Computed values

According to revPBE+D3, Al₄PSb₃ (space group Pmm2) (+1% isotropic strain within the (001) plane) has an electron effective mass m* of 0.22 m0. At the GGA-PBEsol level, Ag₃As (space group Pm3̄m) shows a calculated bandgap of 0.0 eV. At the HSE06@PBE level, Al₄GaSb₅ (space group Imm2) (-0.75% isotropic strain within the (100) plane) shows a calculated smallest direct gap of 1.707 eV. In experiments on Al0.8Ga0.2Sb (alloy, F-43m), the band gap is 1.49 eV (300 K, cast ingot, p-type 8.6e17 to 2.8e18 cm-3, optical). At the PBE+D3 level, KMgH3 (space group Pm-3m) (+1.5% biaxial strain in the (001) plane, other dimensions held) (remark: without LO-TO splitting) shows a highest optical phonon frequency at Γ of 1175 cm⁻¹. According to DFT-LDA, rutile HfO₂ has an isotropic shear modulus μ (Hill approximation) of 107.7 GPa, a VRH Young's modulus of 281.6 GPa, an elastic modulus C11 of 296.2 GPa, an elastic modulus C12 of 220.0 GPa and an elastic modulus C13 of 170.0 GPa. In experiments on HfO2 (P21/c), the shear modulus is 109.2 GPa (powder, sonic resonance at room temperature) and the Young's modulus is 283.6 GPa (powder, sonic resonance at room temperature). At the MACE-MPA-0 (machine-learned potential) level, Cu₃InO₂ (space group Pmma) (remark: without LO-TO splitting) shows a highest optical phonon frequency at Γ of 576 cm⁻¹. At the r²SCAN level, SnMg₂SiN₄ (space group I4̄) ([001] axis strained uniaxially by +1.6%) shows an electron effective mass m* of 0.27 m0. At the PET-OMAD-S (machine-learned potential) level, AuLi (space group P63/mmc) shows a formation energy of -0.3 eV per atom. According to GGA-PBEsol, ZnGaInO₄ (space group R3m) ([0001] axis strained uniaxially by -3%) has an electron effective mass m* of 0.19 m0. In experiments on unstrained ZnGaInO4 (amorphous), the electron mass is 0.34 m_e. According to MACE-MPA-0 (machine-learned potential), MgGeO₃ (space group I4/mcm) (remark: without LO-TO splitting) has a highest optical phonon frequency at Γ of 814 cm⁻¹. In the lab, MgGeO3 (R-3) shows a highest zone-centre phonon of 719 cm⁻¹ (powder, 293 K, Raman spectroscopy). According to rev-vdW-DF2, Ge₂Au₂Te₅ (space group P3̄m1) ([11̄00] axis strained uniaxially by -2.4%) (remark: doubtful) has an electronic DOS in a window of about ±0.2 eV centered on the Fermi energy of 0.401 states/eV per atom. According to SevenNet-l3i5 (machine-learned potential), CdZrCSe (space group P3m1) (+1% uniaxial strain along [0001]) (remark: without LO-TO splitting) has a highest optical phonon frequency at Γ of 652 cm⁻¹. At the GGA-PBE level, a sheet of Zn2In2O5 (on the lattice of Cd2In2O5) shows a calculated bandgap of 1.2 eV. According to GGA-PBEsol, PdPt (space group Imm2) has an atomic volume of 15 Å³/atom. At the GGA-PBE level, NbZrHf₂O₈ (space group Pmm2) (-2% isotropic strain within the (001) plane) shows an atomic volume of 11 Å³/atom. At the GGA-PBE level, cubic CsPbBr3 (space group Pm-3m) shows a lattice parameter a of 6.007 angstrom, a ρ of 4.441 g cm⁻³, an average nearest-neighbor distance of 3.253 angstrom, a d_min(Br–first shell) of 3.004 angstrom and a largest Br–ligand distance in the first coordination shell of 3.004 angstrom. Measurements on it find a = 5.874 Å (perovskite, high-temperature form). Measurements on CsPbBr3 (orthorhombic, Pnma) find a density of 4.86 g/cm³. According to PET-OMat-S (machine-learned potential), Zn₅SSe₃Te (space group Imm2) has an atomic volume of 24 Å³/atom. At the rigid-ion Morse (force field) level, ZnMgSiO₄ (space group Imma) shows a lowest q = 0 optical phonon frequency ν_opt (minus sign if imaginary) of -143.2 cm⁻¹. At the HSE06@PBE level, α-PbF₂ (space group Pnma) shows a calculated smallest direct gap of 5.782 eV. When PbF2 (cubic, Fm-3m) is measured, the band gap is 5.0 eV. At the r²SCAN level, Sn₂CdPb₃S₆ (space group Cmmm) (+1.5% biaxial strain parallel to (100), zero out-of-plane strain) shows an average nearest-neighbor distance of 2.820 angstrom, a d_min(Pb–first shell) of 2.868 angstrom and a largest Pb–ligand distance in the first coordination shell of 3.333 angstrom. At the optB88-vdW level, RuTiSr₂O₆ (space group P4/mmm) (+3% isotropic strain within the (001) plane) shows a calculated bandgap of 0.0 eV. According to optB88-vdW, InGe₂TaTe₈ (space group Cm) has an electronic DOS in a window of about ±0.4 eV centered on the Fermi energy of 0.337 states/eV per atom. According to r²SCAN, SnZnNiO₄ (space group Imma) has a magnetization M of 0.0 Bohr magnetons per atom. At the MACE-MPA-0+D3(BJ) (machine-learned potential) level, SiS2-type BeCl₂ (-2% isotropic strain within the (100) plane) shows an E_strain of 2.829 meV/atom and a mean in-plane normal stress in the tension-positive convention of -1.045 GPa.